wurtzite InSb, biaxial ε∥ = +1.6%, (0001) plane by MACE-MPA-0+D3(BJ) (machine-learned potential) -> lowest optical phonon at the zone centre (negative if imaginary) 34.31 cm⁻¹
ordered MoS0.25Se1.25Te0.5 [P3m1, no. 156] by PBE+D3(BJ) -> hole mass (harmonic mean over directions) 0.992 m_e
marcasite-type RuAs2, uniaxially strained by +0.75% along [010] by PBEsol -> volume 16.6 Å³/atom; vs experiment: unstrained RuAs2 (Pnnm): volume 16.61 Å³/atom (diffraction)
ordered Ga0.5In0.5As0.5Sb0.5 [P3m1, no. 156], biaxial ε∥ = +0.75%, (0001) plane by PBE -> lattice constant a 4.418 Å, lattice constant c 21.45 Å, density 5.239 g/cm³, mean distance to the nearest neighbour 2.642 Å, shortest distance from Sb to its first shell of neighbours 2.681 Å, longest distance from Sb to its first shell of neighbours 2.871 Å